Calculated properties

formula  space group  system  functional  V/N [A^3/atom]  measured
2H-SiC  P63mc  -1.2% uniaxial strain along [1-100]  SCAN+rVV10  10.2  unstrained SiC (P63mc): volume = 10.34 Å³/atom (diffraction)
cubic In6Cd4O12Te  #217  -  SevenNet-0 (machine-learned potential)  21.0  -
β-Sn  I41/amd  +1% uniaxial strain along [100]  r²SCAN+rVV10  27.3  unstrained Sn (I41/amd): volume = 27.05 Å³/atom (diffraction)
hexagonal beryllia (BeO)  #176  -  LDA  7.9  BeO (P63mc): volume = 6.90 Å³/atom (diffraction)